Computed values

Crystal & Space group & Case & Method & Calculated bandgap energy [eV] & experiment \\
\hline
cotunnite hafnium oxide & No. 62 & under biaxial strain of +1.2% in the (001) plane & HSE06 & 5.0 & unstrained HfO2 (phase not stated): band gap 5.68 eV \\
Ru4NiPdAl4 & No. 38 & [001] axis strained uniaxially by -1% & HSE06 & 0.0 & - \\
LaAl & No. 11 & - & HSE06 & 0.0 & LaAl (Cmcm): band gap 0 eV (a metal, no gap) \\
BeZn4Se3Te2 & No. 44 & [010] axis strained uniaxially by -0.5% & HSE06 & 2.3 & - \\
Ti4InO2S & No. 187 & in the Ti4InN2S lattice & LDA & 0.0 & - \\
TaCu & Cmcm & on the lattice of TaIr & r2SCAN+rVV10 & 0.0 & - \\
SrPt6B2 & No. 191 & - & HSE06 & 0.0 & - \\
pyrochlore Sc2Si2O7 & Fd-3m & - & AM05 & 3.8 & - \\
CdZn2S3 & No. 9 & - & rev-vdW-DF2 & 1.5 & - \\
cubic cesium calcium chloride & - & - & GW (G0W0@HSE06) & 8.4 & - \\
Sr2NF & R-3m & on the lattice of Ba2NF & MVS & 1.7 & - \\
Co2Fe & No. 15 & - & vdW-DF2 & 0.0 & - \\
stishovite (silica) & - & [100] axis strained uniaxially by -3% & HSE06 & 7.9 & unstrained SiO2 (P42/mnm): optical gap 8.75 eV (single crystal, 290 K, optical absorption threshold) \\
LiTaPtZn & F-43m & - & revM11 & 5.7 & - \\
tetragonal perovskite lead titanate & - & - & PBEsol & 1.7 & - \\
ordered AlP0.6As0.4 & No. 160 & under biaxial strain of +1.2% in the (0001) plane & SCAN0 & 3.0 & - \\